Calculations on the (10-10) face of AlCu3 in P6_3/mmc, no. 194 (8.9 Å film) with MGGAC yield an electronic density of states near the Fermi level (within about 0.2 eV) of 0.280 states/eV per atom.
With MACE-MPA-0 (machine-learned potential), we obtain for Pd_Fe in L12 GaFe3 in Pm-3m, no. 221 (1 in 24) a substitution energy E_sub of -0.08 eV.
With optB86b-vdW, we obtain for Ta_Au (next to 10 Au and 2 Sn) in ζ′-SnAu5 (1 in 20) an electronic density of states near the Fermi level (within about 0.4 eV) of 0.360 states/eV per atom.
Calculations on the (100) surface of PrCu2Si2 in I4/mmm (4.0 Å film) with rVV10+U yield an electronic density of states near the Fermi level (within about 0.2 eV) of 0.447 states/eV per atom, a spin polarization P close to the Fermi level of 11.87 % and a maximum local spin moment of 2.003 μB.
With r²SCAN, we obtain for the (001) face of AlW in P4/nmm, no. 129 (11.6 Å film) an electronic density of states near the Fermi level (within about 0.2 eV) of 0.116 states/eV per atom.
Calculations on Cu_Ge in Ga2BaGe2 in P-3m1, no. 164 (25% Cu) with r²SCAN+D3(BJ) yield an electronic density of states near the Fermi level (within about 0.4 eV) of 0.369 states/eV per atom.
Calculations on Ga5Ca3 in P2_1/m, no. 11 with r²SCAN yield a lattice parameter along the a axis of 4.437 angstrom, a lattice parameter b of 14.94 angstrom and a c-axis lattice parameter of 5.787 angstrom.
With HSEsol, we obtain for neutral Al_i in AlMg3Sr4 in P4/mmm, no. 123 (32-atom cell) an electronic density of states near the Fermi level (within about 0.4 eV) of 0.627 states/eV per atom.
Calculations on the (010) face of GaIn4Te5 in Immm, no. 71 (9.2 Å film) with GGA-PBEsol yield a work function of 4.53 eV.
With r²SCAN+D3(BJ), we obtain for the (110) surface of Sc4PdIn3 in P4/mmm (9.3 Å film) a work function of 3.78 eV.
With MACE-MPA-0 (machine-learned potential), we obtain for a neutral Al vacancy in Ti3Nb2Al2C3 in R-3m (40-atom cell, from the pure elements) a ΔEf of 2.54 eV.
With HSE, we obtain for MnNaRb2F6 in I4/mmm, no. 139 a lattice parameter along the a axis of 5.935 angstrom, a c-axis lattice parameter of 8.791 angstrom, a mass density of 3.891 g/cc, a nearest-neighbor distance averaged over all atoms of 2.177 angstrom and a shortest nearest-neighbor distance of 1.864 angstrom. When MnNaRb2F6 (I4/mmm) is measured, a = 5.915, c = 8.66 Å (diffraction).